Resistivity at 300 K, by material and method

### Y5Ge3 (P63/mcm)
| source | value | notes |
|---|---|---|
| DFT (r2SCAN) | 130 μΩ cm | calculated |
| lab | 130 μΩ cm | 298 K |

### C15 MgCu2
| source | value | notes |
|---|---|---|
| phonons alone in r2SCAN, at 300 K | 4.67 μΩ cm | calculated |
| DFT (PBEsol) | 4.595 μΩ cm | calculated |
| DFT (r2SCAN) | 4.67 μΩ cm | calculated |
| lab | 5.15 μΩ cm | - |
| lab | 5.24 μΩ cm | 298 K |

### hexagonal close-packed Ti
| source | value | notes |
|---|---|---|
| DFT (r2SCAN) | 47 μΩ cm | calculated |
| DFT (PBEsol) | 51.22 μΩ cm | calculated |
| lab | 40 μΩ cm | 273 K |
| lab | 42 μΩ cm | bulk |

### Ni (Fm-3m)
| source | value | notes |
|---|---|---|
| phonons alone in PBEsol, with the spins held in order, at 300 K | 1.68 μΩ cm | calculated |
| DFT (PBEsol) | 1.7 μΩ cm | calculated |
| lab | 6.84 μΩ cm | fcc, 293 K |
| lab | 6.9 μΩ cm | 293 K, pure |
| lab | 6.85 μΩ cm | 298 K, conductivity |
| lab | 7 μΩ cm | fcc, 293 K |

### Fe5SiB2 (I4/mcm)
| source | value | notes |
|---|---|---|
| DFT (PBEsol) | 69 μΩ cm | calculated |
| phonons alone in PBEsol, with the spins held in order, at 300 K | 69.09 μΩ cm | calculated |
| lab | 120 μΩ cm | polycrystal, 295 K |

### CrB-type TaB
| source | value | notes |
|---|---|---|
| DFT (PBEsol) | 8.561 μΩ cm | calculated |
| DFT (r2SCAN) | 9.01 μΩ cm | calculated |
| the Boltzmann equation for a metal (on r2SCAN's electron-phonon coupling, with PBEsol's spin-orbit correction) | 11.14 μΩ cm | calculated |
| lab | 100 μΩ cm | 293 K |

### Cu2MnAl Heusler alloy
| source | value | notes |
|---|---|---|
| phonons alone in PBEsol, with the spins held in order, at 300 K | 6.43 μΩ cm | calculated |
| DFT (PBEsol) | 6.4 μΩ cm | calculated |
| lab | 7 μΩ cm | Heusler |

### α-Zr
| source | value | notes |
|---|---|---|
| DFT (PBEsol) | 50.15 μΩ cm | calculated |
| DFT (r2SCAN) | 42.03 μΩ cm | calculated |
| lab | 42.1 μΩ cm | α, hcp, 293 K |
| lab | 40 μΩ cm | hcp, 293 K |
| lab | 40.5 μΩ cm | hcp, 273 K |

### Rh7B3 (P63mc)
| source | value | notes |
|---|---|---|
| phonons alone in r2SCAN, at 300 K | 109.3 μΩ cm | calculated |
| lab | 88 μΩ cm | 293 K |

### C40 NbSi2 (P6422)
| source | value | notes |
|---|---|---|
| DFT (PBEsol) | 32.27 μΩ cm | calculated |
| DFT (r2SCAN) | 31 μΩ cm | calculated |
| lab | 50 μΩ cm | - |
| lab | 50.4 μΩ cm | hexagonal |

### rock-salt SnAs (Fm-3m)
| source | value | notes |
|---|---|---|
| DFT (PBEsol) | 7.484 μΩ cm | calculated |
| DFT (r2SCAN) | 9.37 μΩ cm | calculated |
| PBEsol + SOC | 7.7 μΩ cm | calculated |
| lab | 50 μΩ cm | 298 K |

### MoP2 (Cmc21)
| source | value | notes |
|---|---|---|
| DFT (r2SCAN) | 39.9 μΩ cm | calculated |
| DFT (PBEsol) | 41.12 μΩ cm | calculated |
| lab | 25.78 μΩ cm | orthorhombic Cmc21, single crystal, 300 K, four-probe resistivity |